Ga2SnGeS6 (Fdd2) by HSEsol -> volume 23.6 Å³/atom [expt.: volume 23.79 Å³/atom (298 K, diffraction)]
NaInO2 (R-3m) by r²SCAN+D3 -> volume 12.2 Å³/atom
Ca(OH)2 (P-3m1) by PBE0 -> volume 11.2 Å³/atom [expt.: volume 10.96 Å³/atom (diffraction)]
cubic double perovskite barium magnesium tungstate by HSE06 -> volume 13.3 Å³/atom [expt.: volume 13.32 Å³/atom (diffraction)]
AuGeY (P63mc) by vdW-DF3-opt2 -> volume 20.7 Å³/atom [expt.: volume 20.52 Å³/atom (diffraction)]
Ge3Zr5 (P63/mcm) by r²SCAN-L -> volume 19.9 Å³/atom
L12 PdAu3 (Pm-3m) by HSEsol -> volume 16.3 Å³/atom
α-beryllium sulfate by BEEF-vdW -> volume 12.1 Å³/atom [expt.: volume 11.59 Å³/atom (diffraction)]
CoFe2Ga (F-43m) by PET-OMat (a learned potential that was trained on PBE), at its own relaxed structure and not DFT's -> volume 11.6 Å³/atom [expt.: CoFe2Ga (Fm-3m): volume 11.99 Å³/atom (diffraction)]
CRe2 (P63/mmc) by r²SCAN0 -> volume 11.3 Å³/atom
wurtzite gallium nitride by revPBE -> volume 12.0 Å³/atom [expt.: volume 11.52 Å³/atom (diffraction)]
Na2S6Sn2Zn (Fdd2) by rVV10 -> volume 25.7 Å³/atom [expt.: volume 25.28 Å³/atom (293 K, diffraction)]
Na3As-type sodium antimonide by PBEsol -> volume 28.9 Å³/atom [expt.: volume 29.48 Å³/atom (diffraction)]
D022 TaAl3 (I4/mmm) by BLYP -> volume 16.4 Å³/atom [expt.: volume 15.75 Å³/atom (293 K, diffraction)]
orthorhombic Ag8GeS6 by BEEF-vdW (remark: it relaxed far from the starting structure) -> volume 21.6 Å³/atom [expt.: volume 19.99 Å³/atom (diffraction)]
Ba2O15P5Rb (Pc) by BEEF-vdW -> volume 16.0 Å³/atom [expt.: volume 14.94 Å³/atom (173 K, diffraction)]
Co3S4 (tricobalt tetrasulfide) (Fd-3m) by LAK -> volume 16.2 Å³/atom [expt.: volume 14.84 Å³/atom (diffraction)]
Cu2S4SnTl2 (Ibam) by rev-vdW-DF2 -> volume 22.8 Å³/atom [expt.: volume 22.58 Å³/atom (175 K, diffraction)]
tetragonal thallium indium diselenide (I4/mcm) by revPBE -> volume 31.7 Å³/atom [expt.: volume 27.90 Å³/atom (diffraction)]
CrB (chromium monoboride) (Cmcm) by SCAN -> volume 8.2 Å³/atom [expt.: volume 8.55 Å³/atom (diffraction)]
A15 Nb3Pb (Pm-3n) by PET-OMat (a learned potential that was trained on PBE), at its own relaxed structure and not DFT's -> volume 19.5 Å³/atom [expt.: volume 18.96 Å³/atom (diffraction)]
CuFeS2 (I-42d) by r²SCANh -> volume 18.2 Å³/atom [expt.: volume 18.22 Å³/atom (diffraction)]
delta-TiH2 (Fm-3m) by vdW-DF2 -> volume 7.7 Å³/atom [expt.: volume 7.42 Å³/atom (diffraction)]
rhombohedral antimony triiodide (R-3) by MS2 -> volume 44.5 Å³/atom [expt.: volume 42.20 Å³/atom (diffraction)]
type-I clathrate Au3Ba4Ge20 by optB88-vdW -> volume 24.1 Å³/atom [expt.: volume 23.32 Å³/atom (diffraction)]
BaMnF4 (Cmc21) by vdW-DF3-opt2 -> volume 15.7 Å³/atom [expt.: volume 15.93 Å³/atom (255 K, diffraction)]
GdAs (gadolinium arsenide) (Fm-3m) by AM05 -> volume 24.5 Å³/atom [expt.: volume 25.08 Å³/atom (diffraction)]
delafossite copper gallium oxide by AM05 -> volume 11.0 Å³/atom [expt.: volume 11.32 Å³/atom (diffraction)]
LiNiPO4 (lithium nickel phosphate) (Pnma) by r²SCAN+D4 -> volume 9.6 Å³/atom [expt.: volume 9.81 Å³/atom (diffraction)]
omeiite (As2Os) by LDA -> volume 16.5 Å³/atom [expt.: volume 16.82 Å³/atom (diffraction)]
AgBiP2Se6 (R-3) by rVV10 -> volume 26.4 Å³/atom [expt.: volume 25.30 Å³/atom (293 K, diffraction)]
beta-strontium cyanamide by PBE+D3 -> volume 17.2 Å³/atom [expt.: volume 17.12 Å³/atom (293 K, diffraction)]